[r2SCAN+rVV10] Cu2SiTeSe2 (space group Cc): net moment = 0.0 μB per atom
[r²SCAN] Ni2PtCu2Al5 (110) surface (space group P4/mmm) (remark: on (110), nearest to Ni): barrier to splitting gaseous H2 in r2SCAN = 0.19 eV
[r²SCAN] CsK2Bi2Ta3O12 (space group R-3m): density = 5.92 g/cm³, energy above competing phases = 105 meV/atom, cohesive energy = 5.64 eV/atom
[r²SCAN] MnFe5Ir2 (space group P4/mmm): net moment = 1.4 μB per atom
[HSE] Rb2Zn3Se4 (space group Ibam): computed band gap = 3.0 eV
[HSE] BaHgSe2 (space group Pnma): computed least direct gap = 2.60 eV, computed band gap with spin-orbit coupling = 2.51 eV [measured: BaHgSe2 (Pmc21): band gap 1.56 eV (optical diffuse reflectance spectroscopy)]
[r²SCAN] BaLaCuThS5 (111) surface (space group Fmmm) (remark: may be polar): surface energy = 0.8 J/m²
[r²SCAN] YAlBr6 (space group C2/c): energy of formation = -1.7 eV per atom
[r²SCAN] Hf2Cd3In2Sn (space group Pmmm): energy of formation = -0.1 eV per atom
[DD-r2SCANH with spin-orbit coupling] PbLaMgTaO6 (space group R3): excess of the least direct gap over the band gap by DD-r2SCANH = 0.07 eV
[DD-r2SCANH with spin-orbit coupling] Ge3SiO8 (space group P-42_1m): computed band gap = 5.8 eV
[a search for surface states (r2SCAN)] CaScAl3O7 (space group Cc) (remark: a learned potential puts a cut that couldn't be used 0.14 J/m² lower): computed reach of empty surface states into the gap = 0.60 eV, computed reach of filled surface states into the gap = 1.37 eV, computed part of the gap that surface states fill = 1.98 eV